compound	symmetry	system	measured	method	remark	result
RhCs<sub>4</sub>O<sub>4</sub>	C2/m, No. 12	-	-	PBEsol+SOC	-	largest local magnetic moment (spin contribution) 1.521 Bohr magnetons; max. abs. orbital moment on a single atom 0.092 Bohr magnetons
ordered InOCl<sub>0.5</sub>Br<sub>0.5</sub>	Pmm2, No. 25	cell parameters taken from Tl<sub>2</sub>O<sub>2</sub>ClBr	-	HSE06+D3	-	average nearest-neighbor distance 2.315 Å; mean first-shell distance ⟨R⟩ for the In site 2.285 Å
ordered InCuHfSe<sub>2.5</sub>S<sub>0.5</sub>	Pm, No. 6	+1.5% [100] uniaxial strain	-	DFT-r2SCAN	-	calculated band-gap energy 0.6 eV
InB<sub>2</sub>As<sub>3</sub>	P6<sub>3</sub>/m, No. 176	-	-	r²SCAN+rVV10	-	electronic density of states near the Fermi level (within about 0.4 eV) 0.152 states/eV per atom
ordered InSe<sub>0.5</sub>S<sub>0.5</sub>	P-3m1, No. 164	-	-	r²SCAN+D3(BJ)	-	hole effective mass (harmonic mean over directions) 0.288 m0
Y<sub>2</sub>Sr<sub>2</sub>O<sub>5</sub>	P4/mmm, No. 123	-	-	DFT-HSE06	-	D<sub>calc</sub> 4.753 g/cm3; average nearest-neighbor distance 2.310 Å; lattice parameter a 4.306 Å; unit-cell edge length c 8.161 Å; mean bond length between the Y site and its 5 nearest neighbours 2.169 Å
MgIn3	Pm-3m	-	-	DFT-PBEsol	-	min. optical phonon freq. at Γ (imag. as negative) 64.73 cm-1
PbSn2S3	P-3m1	-0.75% uniaxial strain along [1-100]	-	optPBE-vdW	-	cell volume per atom 26 Å³/atom
Ca3Au2Zn2Sb4	P-3m1	+1.2% biaxial strain in the (0001) plane	-	DFT-HSE06	-	electronic density of states near the Fermi level (within about 0.4 eV) 0.070 states/eV per atom
face-centered tetragonal In	-	-	-	PBEsol+D3	-	electronic density of states near the Fermi level (within about 0.2 eV) 0.392 states/eV per atom; mean magnitude of the group velocity on the Fermi surface 16.38 10⁵ m/s
CuIrS<sub>4</sub>	Cmmm, No. 65	-	-	DFT-PBEsol	-	electronic density of states near the Fermi level (within about 0.2 eV) 0.867 states/eV per atom
Zn<sub>4</sub>AuHf	P6/mmm, No. 191	-2.4% [0001] uniaxial strain	-	DFT-r2SCAN	-	electronic density of states near the Fermi level (within about 0.2 eV) 0.330 states/eV per atom; strain energy 5.586 meV/atom; σ (uniaxial, tension positive) -4.488 GPa
cubic double perovskite TaBiBa<sub>2</sub>O<sub>6</sub>	-	at 10 gigapascals	-	DFT-r2SCAN	-	cell volume per atom 15 Å³/atom
ordered Mo<sub>0.5</sub>W<sub>0.5</sub>Co<sub>2</sub>Ni	Cmmm, No. 65	-	-	WC	-	electronic density of states near the Fermi level (within about 0.2 eV) 1.206 states/eV per atom
SnIn<sub>3</sub>Co<sub>2</sub>Cu<sub>2</sub>	Pmm2, No. 25	-	-	MACE-MPA-0 (machine-learned potential)	-	bulk modulus 78 GPa
Zn2Hg3SeTe4	Immm	-	-	PET-OMat-S (machine-learned potential)	without LO-TO splitting	maximum zone-center phonon frequency (no LO-TO splitting) 122 cm-1
TaPt5	C2/m	-	-	r²SCAN+rVV10	-	calculated band-gap energy 0.0 eV
Fe<sub>3</sub>Ba<sub>2</sub>O<sub>5</sub>	Immm, No. 71	-	-	DFT-r2SCAN	-	electronic density of states near the Fermi level (within about 0.2 eV) 0.423 states/eV per atom; spin polarisation near the Fermi level -99.73 %; largest local magnetic moment (spin contribution) 3.687 Bohr magnetons
AlZr<sub>6</sub>Mg	Cmmm, No. 65	ordered, space group Cmmm	-	DFT-r2SCAN	-	formation energy per atom -0.2 eV/atom
GaNaGeO<sub>4</sub>	I-4, No. 82	-	-	PBEsol+D3(BJ)	doubtful: it relaxed to a cell whose proportions differ from the given one's by over 8%	hole effective mass (harmonic mean over directions) 1.234 m0; G<sub>VRH</sub> 22.51 GPa; Hill-averaged Young's modulus 58.06 GPa; second-order elastic constant C<sub>11</sub> 111.8 GPa; second-order elastic constant C<sub>12</sub> 30.90 GPa
Pb<sub>2</sub>CaS<sub>3</sub>	P-3m1, No. 164	-	-	DFT-r2SCAN	-	cell volume per atom 26 Å³/atom
NiPt<sub>6</sub>Fe	P4/mmm, No. 123	-	-	DFT-PBEsol	-	electronic density of states near the Fermi level (within about 0.2 eV) 1.134 states/eV per atom; largest local magnetic moment (spin contribution) 3.133 Bohr magnetons; magnetocrystalline anisotropy K per atom (K > 0 for an easy axis) -0.053 meV/atom; magnetocrystalline anisotropy energy density (positive for an easy axis) -0.597 MJ/m³; orbital magnetic moment μ<sub>L</sub> of the most magnetic species 0.098 Bohr magnetons
GeSi<sub>6</sub>C	Amm2, No. 38	-	-	DFT-r2SCAN	-	cell volume per atom 18 Å³/atom
21R-SiC	-	-	SiC (P3m1): volume 10.35 Å³/atom (diffraction)	PET-OMat-S+D3(BJ) (machine-learned potential)	-	cell volume per atom 10 Å³/atom
BaTa2S6	C2/m	-	-	DFT-PBEsol	-	formation energy per atom -1.1 eV/atom
Mg10SeSTe8	C222	-	-	DFT-r2SCAN	-	effective mass of electrons 0.26 m0
In<sub>5</sub>Ga<sub>2</sub>As<sub>2</sub>Sb<sub>5</sub>	R3m, No. 160	at 0.5 gigapascals	-	DFT-PBEsol	-	calculated band-gap energy 0.0 eV
Al<sub>7</sub>Ni<sub>2</sub>Nb<sub>2</sub>Ta	Cm, No. 8	at 8 gigapascals	-	DFT-PBEsol	-	electronic density of states near the Fermi level (within about 0.4 eV) 0.579 states/eV per atom
Co<sub>2</sub>RuHf<sub>3</sub>	P-3m1, No. 164	-	-	PBEsol+DMFT	-	calculated band-gap energy 0.0 eV
MnAl	Pm-3m	spins up-up-down-down	MnAl (τ, P4/mmm): ordered moment 1.94 μB (for Mn)	DFT-HSE06	-	largest local magnetic moment (spin contribution) 3.390 Bohr magnetons
Ta2AsP	Imm2	Imm2 order with 33% unlike pairs	-	MS-B86bl	-	electronic density of states near the Fermi level (within about 0.4 eV) 0.198 states/eV per atom
Pd<sub>3</sub>Mo	Pm-3m, No. 221	-	-	PET-OMat-S (machine-learned potential)	-	cell volume per atom 15 Å³/atom